Computed values

compound & space group & system & measured & functional & remark & volume [A^3/atom] \\
\hline
C9H3BCl4F2N2 & P-1 & - & volume = 13.74 Å³/atom (90 K, diffraction) & r²SCAN+D3(BJ) & - & 13.6 \\
HfNb$_{6}$C$_{2}$N$_{5}$ & Imm2, no. 44 & under 16 GPa pressure & - & r2SCAN meta-GGA & - & 10.5 \\
Mg$_{2}$SiO$_{4}$ (magnesium orthosilicate) & Cmc2$_{1}$, no. 36 & - & Mg2SiO4 (Pnma): volume = 10.37 Å³/atom (diffraction) & DFT (PBEsol) & - & 8.7 \\
carbon dioxide-III & Cmce, no. 64 & under 4 GPa pressure & CO2 (Pa-3) at ambient pressure: volume = 14.82 Å³/atom (150 K, diffraction) & HSE06+D3 & - & 11.8 \\
MnPd & P4/mmm, no. 123 & under 6 GPa pressure & MnPd (P4/mmm) at ambient pressure: volume = 14.84 Å³/atom (diffraction) & rVV10 & not the ground state & 14.7 \\
Ag$_{3}$CuS$_{2}$ & I4$_{1}$/a, no. 88 & - & Ag3CuS2 (I41/amd): volume = 18.41 Å³/atom (diffraction) & r2SCAN meta-GGA & - & 19.2 \\
IrCu11 & P-62m & - & - & DFT (PBEsol) & - & 11.6 \\
Ag$_{7}$Pb & Fm$\bar{3}$m, no. 225 & - & - & SevenNet-0 (machine-learned potential) & - & 19.4 \\
CaAgSb & P$\bar{6}$m2, no. 187 & - & CaAgSb (Pnma): volume = 24.75 Å³/atom (diffraction) & r2SCAN meta-GGA & - & 26.1 \\
Co$_{2}$Ni$_{3}$PtSn$_{6}$ & Pm, no. 6 & - & - & r2SCAN meta-GGA & - & 16.9 \\
NaLaSi2O6 & P4/mmm & - & - & r2SCAN meta-GGA & - & 9.5 \\
Pd$_{2}$Cu$_{13}$ & P$\bar{1}$, no. 2 & under biaxial strain of -1.5% in the (001) plane & - & DFT (PBEsol) & - & 11.7 \\